tungsten phosphide (No. 194), 10 GPa; PBE; volume 14.1 Å³/atom [measured: WP (Pnma) at ambient pressure: volume 14.39 Å³/atom (diffraction)]
CdGeNBi (No. 156), 2 GPa; PBE; volume 23.3 Å³/atom
CaBGeN (No. 129); PBEsol; volume 13.8 Å³/atom
CdHgSeTe (P3m1); PBEsol; volume 31.7 Å³/atom
Li8VO6 (R-3); CHGNet 0.3.0 (machine-learned potential); volume 8.5 Å³/atom
GeSb2S2Te2 (No. 160), biaxial ε_∥ = +2%, (0001) plane; LDA; volume 25.8 Å³/atom
strontium iodide (No. 225), biaxial ε_∥ = -1.5%, (001) plane; PBE; volume 42.4 Å³/atom [measured: unstrained SrI2 (Pbca): volume 41.45 Å³/atom (diffraction)]
4H-SiC (P63mc); PET-OMAD-S (machine-learned potential); volume 10.4 Å³/atom [measured: SiC (R3m): volume 10.33 Å³/atom (diffraction)]
BaTiO3 (I4/m); PET-OMat-S (machine-learned potential); volume 15.9 Å³/atom [measured: BaTiO3 (R3m): volume 12.84 Å³/atom (diffraction)]
AlKTe2 (No. 156); PBEsol; volume 38.2 Å³/atom
B2 ruthenium aluminide (No. 221), -1.6% [001] uniaxial strain; r2SCAN+rVV10; volume 13.1 Å³/atom [measured: unstrained RuAl (Pm-3m): volume 13.39 Å³/atom (diffraction)]
W2TeO9 (No. 65); r2SCAN; volume 14.7 Å³/atom